PBEsol gives copper scandium gallium oxide (Cu2ScGaO4) (space group P-3m1, trigonal) a K0 of 154 GPa. rev-vdW-DF2 gives B6N5As (space group R32, rhombohedral) (at 4.5 GPa) a directionally averaged hole effective mass (harmonic mean) of 0.484 m₀. rev-vdW-DF2 gives yttrium platinum bismuth antimonide (Y2Pt2BiSb) (space group R3m, rhombohedral) a mean atomic volume of 24.9 Å³/atom. LDA predicts that Sb2AlP3 (space group P-6m2, hexagonal) has a DOS within ~0.2 eV of EF of 0.303 states/eV per atom. SevenNet-0 (machine-learned potential) predicts that Cs2SeBr6 (space group Fm-3m, cubic) has a formation energy per atom of -1.09 eV per atom. PBEsol gives SbNbO4 (space group P-1, triclinic) (remark: doubtful: it relaxed to a cell whose proportions differ from the given one's by over 8%) a mean atomic volume of 13.6 Å³/atom. Measurements on SbNbO4 (Pna21) find a volume of 13.47 Å³/atom (diffraction). WC predicts that ThFe2 (space group Fd-3m) (spins ferromagnetic) has a DOS within ~0.2 eV of EF of 1.368 states/eV per atom, a spin polarisation near the Fermi level of -51.64 % and a maximum local spin moment of 1.629 μB. PET-OMAD-S (machine-learned potential) predicts that wurtzite MgTe has a mean atomic volume of 33.3 Å³/atom. In the lab, it shows a volume of 32.42 Å³/atom (diffraction).